PBEsol run on MnIrPtGa (space group I-4m2), Al substituting for Ga, 1 in 8 finished: density of states within about 0.4 eV of the Fermi energy = 0.331 states/eV per atom, net μ_spin per cell = 0.067 μB, highest spin moment of any atom = 3.518 μB
mBEEF run on BaFeN3 (space group P-1), neutral N vacancy (site 1 of 3), supercell of 30 atoms (remark: doubtful) finished: density of states within about 0.4 eV of the Fermi energy = 0.274 states/eV per atom, degree of spin polarisation around EF = 17.19 %, net μ_spin per cell = 4.914 μB, highest spin moment of any atom = 1.917 μB
HISS run on Sr4Ca3Au2(010) surface (space group C2/m), 8.3-Å-thick slab (remark: doubtful: it includes the strain energy of another functional's geometry) finished: surface formation energy = 0.43 J/m^2
PBEsol+U run on HgZnS2 (space group P-4m2), P substitutional on S, 1 of 16 replaced finished: theoretical largest gap near EF = 0.530 eV, theoretical energy of the lowest unoccupied state relative to the highest occupied state = 0.000 eV
r²SCAN run on V5Au (space group Cmmm), neutral antisite Au on the vanadium sublattice (site 2 of 3), supercell of 24 atoms finished: density of states within about 0.4 eV of the Fermi energy = 0.980 states/eV per atom
HSE06 run on La3RhIn3Si2 (space group P31m), Pb substituting for In, 1 in 9 finished: density of states within about 0.4 eV of the Fermi energy = 0.344 states/eV per atom
LDA run on TaPdTe2 (space group P21/c), nanosheet, 1-layer slab finished: density of states within about 0.2 eV of the Fermi energy = 0.496 states/eV per atom
r²SCAN+SOC run on IrCu2Al9 (space group P4/mmm), neutral Ir vacancy, supercell size: 48 atoms, reference: pure elements (remark: doubtful: it includes the strain energy of another functional's geometry) finished: formation enthalpy = 2.74 eV
BLYP run on NaLi3S4 (space group C222) (remark: doubtful: it includes the strain energy of another functional's geometry) finished: formation energy = -0.99 eV per atom
vdW-DF3-opt1 run on HfPd6Zn5(010) surface (space group Cmmm), 18.1-Å-thick slab finished: work function φ = 4.69 eV
MACE-MPA-0 (machine-learned potential) run on Zr5SeS3 (space group Cm) finished: formation energy = -1.25 eV per atom
PBEsol run on Ba2AuSb, thin film exposing the (110) face, thickness: approx. 12 Å, indexing: ordered cell, substitution: P for outermost Sb finished: electron affinity = 2.42 eV
BEEF-vdW run on CrP2, thin film exposing the (100) face, ~7 Å thick, outermost Cr replaced by Mo finished: work function φ = 4.74 eV
HSE06 run on CsAgCl2(100) surface (space group P4/nmm), 5.0-Å-thick slab finished: theoretical band gap Eg = 4.28 eV [experimental value: bulk CsAgCl2 (Cmcm): band gap = 4.17 eV (powder, UV-vis absorption)]
r²SCAN+rVV10 run on Pb2CdS2Se (space group P1), (010) surface, 8.4 Å film finished: valence band maximum below the vacuum level = 4.92 eV
GAM run on Ba4Ag2N, thin film exposing the (010) face, thickness: approx. 12 Å, indexing: ordered cell, substitution: Ca for outermost Ba finished: theoretical band gap Eg = 0.00 eV
MACE-MPA-0 (machine-learned potential) run on NaNbO3 (phase Q), neutral O vacancy (site 1 of 4), supercell size: 40 atoms, reference: pure elements (remark: doubtful: a label or description may not fit the structure that was computed) finished: formation enthalpy = 4.29 eV
HSE12s run on Y6PtZn5(010) surface (space group Cmmm), 7.4-Å-thick slab finished: work function φ = 3.65 eV
HSEsol run on ZrTi4(110) surface (space group I4/m), 13.9-Å-thick slab finished: work function φ = 3.45 eV
HSE06 run on Sr2TeBr2(11-20) surface (space group P-3m1), 4.7-Å-thick slab finished: electron affinity = 2.13 eV
PBEsol run on WIr2Ga(110) surface (space group P4/mmm), 10.0-Å-thick slab (remark: doubtful) finished: density of states within about 0.2 eV of the Fermi energy = 0.634 states/eV per atom
HSE06 run on Ca2ZrO4(010) surface (space group Pbam), 9.8-Å-thick slab finished: theoretical Eg^dir = 4.764 eV
HSE06 run on SnGeO4(001) surface (space group C2/m), 7.4-Å-thick slab finished: surface formation energy = 0.55 J/m^2
DSH run on CdTiO3 (space group Pmc21) finished: theoretical largest gap near EF = 4.728 eV, theoretical energy of the lowest unoccupied state relative to the highest occupied state = 4.728 eV [experimental value: CdTiO3 (Pnma): band gap = 2.8 eV (powder, diffuse reflectance)]
r²SCAN+SOC run on ZrAuGa(110) surface (space group F-43m), 4.4-Å-thick slab finished: work function φ = 4.03 eV
TM run on AlB2-type YB2 (space group P6/mmm) finished: density of states within about 0.4 eV of the Fermi energy = 0.333 states/eV per atom
PBEsol run on Ti5VAlC3 (space group R3m), neutral Ti-on-V antisite, 40-atom cell, from the pure elements finished: formation enthalpy = -0.85 eV
HISS run on HfZrTi2As2 (space group I4mm) finished: theoretical band gap Eg = 0.00 eV
HSE06 run on K2Ca2SbBi (space group P4mm), Te substitutional on Bi, 1 of 4 replaced finished: theoretical largest gap near EF = 1.654 eV, theoretical energy of the lowest unoccupied state relative to the highest occupied state = 0.000 eV
r²SCAN run on SrZn(001) surface (space group Pnma), 6.2-Å-thick slab finished: mean nearest-neighbour distance = 2.853 Å, z_max − z_min of the slab's atomic positions = 4.549 Å, closest atom–atom distance = 2.561 Å
PBEsol run on In2Sn (space group C2/m) finished: closest atom–atom distance = 3.253 Å
r²SCAN+rVV10 run on La2Au3AgSi4 (space group P-4m2), neutral Si vacancy (site 2 of 3), supercell of 30 atoms finished: density of states within about 0.4 eV of the Fermi energy = 0.339 states/eV per atom